We ran rVV10 on C9H8BrNO [P-1, No. 2] (under 8 GPa) and found that its volume is 8 Å^3/atom. In experiments on C9H8BrNO (P-1) at ambient pressure, the volume is 10.67 Å³/atom (298 K, diffraction).

We ran CHGNet 0.3.0+D3(BJ) (machine-learned potential) on Br6C6 [P21/c, No. 14] (remark: doubtful: it relaxed to a cell whose proportions differ from the given one's by over 8%) and found that its volume is 20 Å^3/atom.

We ran PBEsol on SrMoS4 [I41/amd] and found that its volume is 28 Å^3/atom.

When GaInNiO6Sc [R3, No. 146] is calculated with r²SCAN, the volume is 11 Å^3/atom.

When Ni3Pb4Pt2 [P3m1, No. 156] (under 3 GPa) is calculated with PBEsol, the volume is 18 Å^3/atom.

We ran r²SCAN on Ag7AuCa2P4 [Pm, No. 6] ((001) biaxial strain, ε = +2.4%) and found that its volume is 19 Å^3/atom.

We ran PET-OMat-S (machine-learned potential) on FeSi2Ti2 [C2/m, No. 12] ((001) biaxial strain, ε = -2%) and found that its volume is 14 Å^3/atom.

We ran SOGGA on Ni7Si [Fm-3m, No. 225] (-2.4% uniaxial strain parallel to [111]) and found that its volume is 10 Å^3/atom.